orthorhombic Hf2SnO6 [#71] | HSE06 | computed energy gap: 3.53 eV
GeSi2C3 [P3m1] | PBE | computed energy gap: 1.49 eV
Cs2HgO2 [I4/mmm], +2% biaxial strain in the (001) plane | PBE0@PBE | computed energy gap: 4.31 eV
rhombohedral SrMgSe2 [#166], -2.25% biaxial strain in the (0001) plane | LDA | computed energy gap: 2.12 eV
monoclinic Ge2SiN4 [#9], -0.75% biaxial strain in the (001) plane | PBE0@PBE | computed energy gap: 4.98 eV
cubic Na3SbTe4 [#221], on the lattice of Ag3SbTe4 | PBEsol | computed energy gap: 0.00 eV
BiSbTe3 [R3m], -0.75% uniaxial strain along [11-20] | LDA (remark: doubtful: the gap is so narrow that the bands may be crossed or inverted) | computed energy gap: 0.03 eV
tetragonal copper indium oxide [#123], at 12 GPa | revTPSS | computed energy gap: 0.00 eV
tetragonal Pb2ZrSnO6 [#123] | HSE06 | computed energy gap: 3.52 eV
trigonal CdZnSSe [#156] | HSE06@PBE | computed energy gap: 1.55 eV; vs experiment: Cd0.5Zn0.5S0.5Se0.5 (wurtzite, P63mc): band gap = 2.43 eV (film, 300 K, optical transmission)
Sr2HfZrO6 [P4/mmm] | HSE06 | computed energy gap: 4.96 eV
BaSrTi2O6 [Fm-3m] | LDA (VWN) | computed energy gap: 1.77 eV; vs experiment: BaSrTi2O6 (alloy, Pm-3m): band gap = 3.46 eV (film, optical absorption edge)
tetragonal CdZn3S2Te2 [#115], +1.6% biaxial strain in the (001) plane | HSE06@PBE | computed energy gap: 1.63 eV
hexagonal HfZrN2 [#187], +1% uniaxial strain along [1-100], other dimensions held | WC | computed energy gap: 0.00 eV
Co [Fm-3m], +0.5% uniaxial strain along [111] | PW91 | computed energy gap: 0.00 eV; vs experiment: unstrained Co (A1, Fm-3m): band gap = 0 eV (metallic, no gap)
rhombohedral Mg2CdZnO4 [#160], at 4.5 GPa | PBE0 | computed energy gap: 3.69 eV